DFT results

tetragonal ordered Mg0.25Cd0.75Se (I-42m) | HSE | cell volume per atom 28.2 Å^3/atom
GdMg2Cu (Cmcm) | r²SCAN | cell volume per atom 21.8 Å^3/atom
chalcopyrite zinc silicon arsenide (I-42d) | r2SCANh | cell volume per atom 21.4 Å^3/atom
triclinic CrAsS3 (P-1) | r2SCAN+rVV10 | cell volume per atom 19.9 Å^3/atom
rhombohedral InScSe2 (R-3m) | r²SCAN | cell volume per atom 25.5 Å^3/atom
Mg2VWO6 (P1) | r2SCAN+U+rVV10 | cell volume per atom 10.4 Å^3/atom
tetragonal ScYSi (I4/mmm) | r²SCAN | cell volume per atom 22.9 Å^3/atom
cubic Pt2K (Fd-3m) | r²SCAN | cell volume per atom 19.4 Å^3/atom
orthorhombic lithium selenogallate (LiGaSe2) (Pna2_1) | r2SCAN+rVV10 | cell volume per atom 23.1 Å^3/atom; vs experimental value: volume = 22.98 Å³/atom (diffraction)
monoclinic RuGe2 (C2/m) | r²SCAN | cell volume per atom 15.6 Å^3/atom
tetragonal Mo2ScO6 (P4_2/mnm), spin-unpolarized | r²SCAN | cell volume per atom 11.3 Å^3/atom
HoMnGe (Pnma) | r²SCAN | cell volume per atom 19.5 Å^3/atom; vs experimental value: volume = 19.36 Å³/atom (diffraction)